Calculations on Pt4NiAg (P4/mmm) with HSE06 (remark: doubtful: it includes the strain energy of another functional's geometry) yield an energy of formation of -0.15 eV per atom.
Calculations on Ni4ZnAl (C2/m, #12) with PBEsol yield a lowest optical phonon at the zone centre (negative if imaginary) of 101.2 cm⁻¹.
Calculations on Ga_{In} in Mg2Ag3In (Cmmm, #65) (25% Ga substitution) with LDA yield a density of states within about 0.4 eV of the Fermi level of 0.265 states/eV per atom.
With HSE06, we obtain for the (100) facet of BeCd3Te4 (I-42m, #121) (slab thickness = 15.7 Å) a calculated smallest direct gap of 1.431 eV.
With r2SCAN, we obtain for the (100) surface of WTaAs3 (C2/m) (16.6 Å film) a mean distance to the nearest neighbour of 2.533 Å, a distance between the film's outermost nuclei of 14.66 Å and a shortest distance between two atoms of 2.478 Å.
Calculations on the (010) facet of Pd2Ni3GeSi3 (Amm2, #38) (slab thickness = 21.5 Å) with PBEsol yield a work function of 4.82 eV.
With HISS, we obtain for the (110) facet of chalcopyrite LiAlTe2 (slab thickness = 6.7 Å) an ionization potential of 6.40 eV.
Calculations on a sheet of HfTiS2Se2 (C2/m) (4 layers) with rVV10 yield a calculated band gap of 0.00 eV.
Calculations on Mn9Fe3Co2Ge2 (Pm, #6) with r2SCAN (remark: doubtful) yield a mean distance from Fe to its 8 nearest neighbours of 2.513 Å and a mean distance from Mn to its 8 nearest neighbours of 2.517 Å.
With r2SCAN, we obtain for Rh2AgZn3 (Cmmm, #65) a density of states within about 0.4 eV of the Fermi level of 0.214 states/eV per atom.
Calculations on the (11-20) facet of V4InGaC2 (P-6m2, #187) (slab thickness = 4.4 Å) with HSE06 (remark: doubtful) yield a density of states within about 0.2 eV of the Fermi level of 0.273 states/eV per atom.
With PBEsol, we obtain for the (10-10) surface of LuAgTe2 (P-3m1) (11.1 Å film) a surface energy of 0.55 J/m².
With SevenNet-0 (machine-learned potential), we obtain for Sc4Ni2GaGe4 (C2/m, #12) a shear modulus (Hill average) of 33.89 GPa, a Young's modulus (Hill average) of 92.09 GPa, a Poisson's ratio (Hill average) of 0.358, a longitudinal speed of sound in a polycrystal of 5.125 km/s, a transverse speed of sound in a polycrystal of 2.407 km/s and an elastic Debye temperature of 313.9 K.
With r2SCAN, we obtain for Pd_{Cu} (site 1 of 4) in PtAg3Cu4 (Pmm2, #25) (6.25% Pd substitution) a density of states within about 0.4 eV of the Fermi level of 0.280 states/eV per atom.
Calculations on double perovskite Ba2NiMoO6 with PBEsol yield a volume of 12.7 Å³ per atom. As measured, it has a volume of 13.03 Å³/atom (diffraction).
Calculations on Pb6Se5S (P-62m, #189) with PBEsol yield a volume of 28.3 Å³ per atom.